DFT results

## Cs$_{3}$Sb$_{2}$Br$_{9}$ in No. 164
RPBE results
volume: 46.5 Å³/atom
measured: volume = 37.80 Å³/atom (diffraction)

## PbBi$_{2}$S$_{4}$ in No. 62
rev-vdW-DF2 results
elastic constant C33: 86.0 GPa
elastic constant C44: 37.2 GPa
elastic constant C66: 24.9 GPa

## α-LiIO$_{3}$
BLYP results
volume: 14.9 Å³/atom
measured: volume = 13.44 Å³/atom (diffraction)

## rhombohedral Zn$_{2}$GeO$_{4}$
B3LYP results
computed least direct gap: 4.17 eV
measured: band gap = 4.68 eV

## scheelite-type SrMoO$_{4}$ in No. 88
B3LYP results
electronic permittivity: 3.23

## B1 RbF
BEEF-vdW results
longitudinal speed of sound: 3.28 km/s
transverse speed of sound: 1.86 km/s
Debye temperature: 210 K
measured: longitudinal speed of sound = 3.42 km/s (rock salt, polycrystal), transverse speed of sound = 1.82 km/s (rock salt, polycrystal), Debye temperature = 221 K (rocksalt, calorimetric, low-temperature limit)

## sulvanite (Cu$_{3}$VS$_{4}$)
vdW-DF3-opt2 results
formation energy: -0.63 eV/atom

## CrOCl in No. 59
rev-vdW-DF2 results
formation energy: -1.72 eV/atom
measured: formation enthalpy = -566.47 kJ/mol (298 K)

## monoclinic CuF2 in P21/c
MS2 results
computed band gap: 1.69 eV

## SiI$_{4}$ in No. 205
DFT-HSE06 results
lattice constant a: 13.120 Å
measured: a = 12.01 Å (cubic)

## B2 CoAl in No. 221
r2SCANh results
spin moment of Co: 1.11 μB

## C15 ZrMo2 in Fd-3m
rev-vdW-DF2 results
formation energy: -0.13 eV/atom
measured: formation enthalpy = -17.4 kJ/mol (powder, high-temperature direct synthesis calorimetry)

## V$_{6}$O$_{13}$ in No. 12
r2SCAN0 results
isotropic shear modulus: 79.5 GPa
isotropic Young's modulus: 209 GPa
isotropic Poisson's ratio: 0.314
elastic constant C11: 326 GPa
elastic constant C12: 145 GPa
elastic constant C13: 95.8 GPa

## Rb3Nb2AsSe11 in Cc, on the r2SCAN+rVV10 structure
PBE0 results
computed least direct gap: 2.70 eV

## C14 YOs$_{2}$
r2SCAN+D3 results
lattice constant a: 5.254 Å
lattice constant c: 8.878 Å
measured: a = 5.307, c = 8.79 Å (hexagonal Laves C14, MgZn2-type, 300 K, powder XRD)

## dolerophanite (Cu$_{2}$O(SO$_{4}$))
MACE-MPA-0 (a learned potential that was trained on PBE), at its own relaxed structure and not DFT's results
formation energy: -0.87 eV/atom
measured: formation enthalpy = -223.8 kcal/mol, or -1.213 eV/atom (single crystal, 298 K)

## BeI$_{2}$ in No. 142
vdW-DF3-opt2 results
volume: 32.0 Å³/atom
measured: volume = 33.01 Å³/atom (diffraction)

## AgBiP$_{2}$S$_{6}$ in No. 2
vdW-DF-cx results
lattice constant a: 6.361 Å
lattice constant b: 7.124 Å
lattice constant c: 9.521 Å
cell angle α: 92.20 degrees
cell angle β: 91.55 degrees
cell angle γ: 95.38 degrees
measured: a = 6.383, b = 7.144, c = 9.537 Å (single crystal, 298 K, single-crystal X-ray diffraction, on the paper's own axes)

## orthorhombic Ag$_{2}$SO$_{4}$
DFT-HSE06 results
formation energy: -0.95 eV/atom
measured: formation enthalpy = -715 kJ/mol (orthorhombic, 298 K)

## magnetite (Fe$_{3}$O$_{4}$) in No. 227
vdW-DF3-opt2 results
remark: the same as without the splitting, since it is a metal in vdW-DF3-opt2
highest phonon at Γ with LO-TO splitting: 616 cm⁻¹

## EuVO$_{4}$ in No. 141
BEEF-vdW results
lattice constant a: 7.406 Å
lattice constant c: 6.493 Å
measured: a = 7.236, c = 6.365 Å (tetragonal zircon-type, 300 K, powder XRD)

## D03 Fe$_{3}$Al
vdW-DF3-opt2 results
lattice constant a: 5.693 Å
measured: a = 5.791 Å (D0_3)

## L21 Pd$_{2}$HfGa
optB88-vdW results
net magnetic moment: 0.00 μB/atom

## FeSb2O4 in P42/mbc
vdW-DF-cx results
remark: the same as without the splitting, since it is a metal in vdW-DF-cx
highest phonon at Γ with LO-TO splitting: 632 cm⁻¹